Ru7Pt (Im-3m)
functional: PET-OMat-S (machine-learned potential)
remark: without LO-TO splitting
top zone-centre optical mode: 202 1/cm

NbW3Se8 (P-6m2), +3% biaxial strain in the (0001) plane
functional: rVV10
remark: without LO-TO splitting
top zone-centre optical mode: 284 1/cm

SrScGeH (P-6m2)
functional: r²SCAN
remark: without LO-TO splitting
top zone-centre optical mode: 693 1/cm

BaB6 (barium hexaboride) (Pm-3m)
functional: PBEsol
remark: without LO-TO splitting
top zone-centre optical mode: 1130 1/cm

lonsdaleite germanium, +1.6% uniaxial strain along [11-20]
functional: PET-OMat-S (machine-learned potential)
remark: without LO-TO splitting
top zone-centre optical mode: 274 1/cm
measured: unstrained Ge (4-layer polytype, P63/mmc): highest zone-centre phonon = 299 cm⁻¹ (powder, Raman)

CdHgCl4 (C2/m)
functional: PBE+D3(BJ)
remark: without LO-TO splitting
top zone-centre optical mode: 217 1/cm

HfV (P-6m2)
functional: PET-OMat-S (machine-learned potential)
remark: without LO-TO splitting
top zone-centre optical mode: 227 1/cm

Ag2InScO4 (P-3m1)
functional: PBEsol
remark: without LO-TO splitting
top zone-centre optical mode: 659 1/cm

Al2NP (R3m), +1.6% uniaxial strain along [1-100]
functional: r2SCAN+D3(BJ)-ATM
remark: without LO-TO splitting
top zone-centre optical mode: 663 1/cm

Ag5PS4Cl2 (Amm2), -0.8% biaxial strain in the (010) plane
functional: PBE
remark: without LO-TO splitting
top zone-centre optical mode: 486 1/cm

Sn2GeSi5 (Cm)
functional: PBEsol
remark: without LO-TO splitting
top zone-centre optical mode: 438 1/cm

ordered Sn0.5Ge0.5C7 (Amm2)
functional: GFN1-xTB (tight binding)
remark: without LO-TO splitting
top zone-centre optical mode: 1235 1/cm

ordered Ge0.75Si0.25 (P-3m1), +1.6% uniaxial strain along [0001], other dimensions held
functional: PBE
remark: without LO-TO splitting
top zone-centre optical mode: 379 1/cm

galena (PbS) (Fm-3m), +2.4% uniaxial strain along [001]
functional: revPBE
remark: doubtful: the differences between the cells may be largely numerical noise or rounding; without LO-TO splitting
top zone-centre optical mode: 55 1/cm
measured: unstrained PbS (Fm-3m): highest zone-centre phonon = 65.04 cm⁻¹ (300 K, zone-centre TO phonon)

Ag11CuSn4 (Amm2)
functional: PET-OMat-S (machine-learned potential)
remark: without LO-TO splitting
top zone-centre optical mode: 142 1/cm

BaTiO3 (Amm2), -2.4% biaxial strain in the (100) plane
functional: SevenNet-l3i5 (machine-learned potential)
remark: without LO-TO splitting
top zone-centre optical mode: 522 1/cm
measured: unstrained BaTiO3 (Amm2): highest zone-centre phonon = 532 cm⁻¹ (Raman scattering)

KLiNb2Se4 (P-3m1)
functional: SevenNet-0 (machine-learned potential)
remark: without LO-TO splitting
top zone-centre optical mode: 276 1/cm

MoAg (Pmma)
functional: PET-OMAD-S (machine-learned potential)
remark: without LO-TO splitting
top zone-centre optical mode: 220 1/cm

ZrSiC2 (P63mc)
functional: r²SCAN
remark: without LO-TO splitting
top zone-centre optical mode: 844 1/cm

wurtzite CdS (P63mc), -1.6% biaxial strain in the (0001) plane
functional: PBE
remark: without LO-TO splitting
top zone-centre optical mode: 288 1/cm
measured: CdS (F-43m): highest zone-centre phonon = 246 cm⁻¹ (film, 4.1 nm, 100 K, in situ resonant Raman)

ordered PbGe0.5Si0.5 (R3m)
functional: PET-OMat-S (machine-learned potential)
remark: without LO-TO splitting
top zone-centre optical mode: 274 1/cm

half-Heusler TiPtSn (F-43m)
functional: PBE
remark: without LO-TO splitting
top zone-centre optical mode: 207 1/cm

Ga2AlP3 (P3m1)
functional: GFN1-xTB (tight binding)
remark: without LO-TO splitting
top zone-centre optical mode: 379 1/cm

Fe2CoNi (P4mm)
functional: MEAM (force field)
remark: without LO-TO splitting
top zone-centre optical mode: 282 1/cm

ZrO2 (P42/nmc), +1% uniaxial strain along [110], other dimensions held
functional: rigid-ion Morse (force field)
remark: doubtful: the result may have an error that comes from the set-up or the analysis; without LO-TO splitting
top zone-centre optical mode: 712 1/cm
measured: unstrained ZrO2 (tetragonal, P42/nmc): highest zone-centre phonon = 648 cm⁻¹ (powder, Raman spectroscopy)

SnS2 (tin(IV) sulfide), atomically thin sheet
functional: r2SCAN+D3(BJ)
remark: without LO-TO splitting
top zone-centre optical mode: 363 1/cm

MoSTe (R3m), +1% uniaxial strain along [1-100]
functional: PET-OMat-S+D3(BJ) (machine-learned potential)
remark: without LO-TO splitting
top zone-centre optical mode: 423 1/cm

ordered Ge0.25Si0.75O2 (Cmmm), +1% biaxial strain in the (001) plane
functional: PBEsol
remark: without LO-TO splitting
top zone-centre optical mode: 880 1/cm

YScAl2N4 (Cm)
functional: SevenNet-0 (machine-learned potential)
remark: without LO-TO splitting
top zone-centre optical mode: 695 1/cm

ordered In0.5Al0.5P (P-4m2), +1% biaxial strain in the (001) plane
functional: PBEsol
remark: without LO-TO splitting
top zone-centre optical mode: 414 1/cm

TiO2 (P3221), on the lattice of GeO2
functional: PBEsol
remark: without LO-TO splitting
top zone-centre optical mode: 890 1/cm
measured: unstrained TiO2 (rutile, P42/mnm): highest zone-centre phonon = 826 cm⁻¹ (B2g, highest Raman-active mode)

NbVC2 (P4/mmm)
functional: PBEsol
remark: without LO-TO splitting
top zone-centre optical mode: 679 1/cm